Compound & Symmetry & System & Functional & Remark & Result & observed \\
\hline
HfMo₂VN₄ (hafnium molybdenum vanadium nitride) & Cm & - & PBEsol & doubtful: the cells may differ in a second way, such as a distortion that only some of them made, so their differences needn't come from the stated change & density of states N(E) averaged over approximately E_F ± 0.4 eV 0.416 states/eV per atom & - \\
ZrMoSe₄ (zirconium molybdenum selenide) & P2/m & - & optPBE-vdW & - & density of states N(E) averaged over approximately E_F ± 0.2 eV 0.658 states/eV per atom & - \\
BaRu₂BiP (barium ruthenium bismuth phosphide) & I4mm & - & r2SCAN & - & incompressibility 70 GPa & - \\
ScHOSe & P21/m & - & MS2 & - & electron band mass 1.30 m_0 & - \\
Ca3Al2O6 & I4/mmm & - & HSE06+BSE & - & binding energy of the lowest Q = 0 exciton 0.913 eV; RI at 589 nm (incl. excitons) 1.873 & Ca3Al2O6 (cubic, Pa-3): refractive index 1.71 (clinker mineral) \\
Ba₂GeSe₄ & P2₁/m & (100) plane strained biaxially by +3% & PBEsol & - & V/N 31 Å^3/atom & unstrained Ba2GeSe4 (P21/m): volume 30.72 Å³/atom (diffraction) \\
Ta2Ni3PdAu2 & I212121 & - & r2SCAN+rVV10 & - & density of states N(E) averaged over approximately E_F ± 0.4 eV 0.633 states/eV per atom & - \\
CrAu3 & Pm-3m & -2% biaxial strain in the (001) plane & optB86b-vdW+SOC & - & total magnetic moment per atom 1.1 μ_B/atom & - \\
Mg-Ni-Ga compound MgNi₄Ga₃ & R-3m & at a pressure of 2 GPa & PBEsol & - & V/N 12 Å^3/atom & - \\
Y₂CoTiO₆ (yttrium cobalt titanium oxide) & R-3 & - & PBEsol & doubtful & density of states N(E) averaged over approximately E_F ± 0.2 eV 0.579 states/eV per atom; spin polarisation in the vicinity of the Fermi level -99.00 %; largest on-site spin moment 2.478 μB & - \\
Nb-Co-Pt compound NbCo₂Pt & P4/mmm & - & PBEsol & without LO-TO splitting & maximum zone-center phonon frequency (no LO-TO splitting) 245 cm^-1 & - \\
Ag-Zn compound Ag₅Zn₃ & P2/m & - & PBEsol & - & Debye temperature from elastic constants 246.2 K & - \\
CsRbNa4As2 & Pmm2 & - & PBEsol & - & V/N 32 Å^3/atom & - \\
BaMo₂O₄ (barium molybdenum oxide) & Imma & - & r2SCAN & - & ΔH_f -2.1 eV/atom & - \\
Al₂In₂NPAs₂ & Amm2 & - & r2SCAN & - & ΔE relative to the Pmm2 configuration -20.31 meV atom⁻¹ & - \\
MoB₄ (molybdenum boride) & Immm & - & HSE06 & - & wavenumber of the lowest-lying optical phonon at the Brillouin zone centre (negative if imaginary) 281.8 cm^-1 & - \\
TaS₂H & R3m & - & rMS-RPBEl & - & computed bandgap energy 2.1 eV & - \\
B₅P₂AsSb₂ & P1 & ordered P1 structure with 67% unlike-atom pairs & LAK & doubtful: it includes the strain energy of another functional's geometry & ΔE relative to the C2 configuration 0.758 meV atom⁻¹ & - \\
InLuGe₂O₇ & C2/m & keeping the InScGe₂O₇ lattice & r2SCAN & doubtful: a control may not isolate what it is meant to, or may not be quite as described & strong optical absorption onset E_onset at 10 μm⁻¹ 5.128 eV & - \\
MoRu & R-3m & - & WC & - & density of states N(E) averaged over approximately E_F ± 0.2 eV 1.038 states/eV per atom; Fermi velocity averaged over the Fermi surface 5.450 10⁵ m/s & - \\
TlHgNO3Cl2 & P63/mmc & - & SevenNet-l3i5 (machine-learned potential) & - & ΔH_f -0.6 eV/atom & - \\
InAu₂Sb (indium gold antimonide) & P-1 & - & HSE06 & doubtful: it includes the strain energy of another functional's geometry & ΔH_f -0.1 eV/atom & - \\
Hf-Mn-Ni compound HfMn₂Ni₉ & P4/mmm & [100] axis strained uniaxially by -1.5% & PET-OMat-S (machine-learned potential) & - & E_strain 1.261 meV atom⁻¹; uniaxial stress (tension positive) -2.237 GPa & - \\
MnSe₅F & P1 & - & rev-vdW-DF2 & - & density ρ 4.701 g/cm3; average distance from each atom to its closest neighbor 2.318 Å; unit-cell parameter a 4.238 Å; unit cell dimension b 5.064 Å; lattice parameter c 8.469 Å; average first-shell bond length around the Se site 2.399 Å & - \\
TiRe3S4Se4 & P3m1 & - & optB88-vdW+SOC & - & density of states N(E) averaged over approximately E_F ± 0.4 eV 0.710 states/eV per atom & - \\
Au4SnGeSb2 & Imma & Imma order with 62% unlike pairs & r2SCAN+SOC & doubtful: it includes the strain energy of another functional's geometry & ΔH_f 0.0 eV/atom & - \\
Ag₂ZnS₂ (silver zinc sulfide) & P2₁/c & - & PBEsol & - & avg. NN distance at the Zn site (2 neighbors) 2.211 Å & - \\
CuAuInAlTe₄ & I-4 & (110) plane strained biaxially by +0.8% & r2SCAN & - & V/N 30 Å^3/atom & - \\
Ta-Ni-Al compound TaNi₄Al₃ & P4/mmm & - & PET-OMat-S (machine-learned potential) & - & incompressibility 169 GPa & - \\
NaAs₄N₃O₆ & P6/mmm & - & SOGGA & - & extinction coefficient at 193 nm 1.371; directionally averaged long-wavelength refractive index 1.896; optical birefringence (extraordinary minus ordinary) -0.165 & - \\
CSe₂ & Cmce & - & rVV10 & - & V/N 28 Å^3/atom & - \\
Pd-Ag-Pb compound Pd₃Ag₂Pb & Cmmm & - & PBEsol & - & ΔH_f -0.2 eV/atom & - \\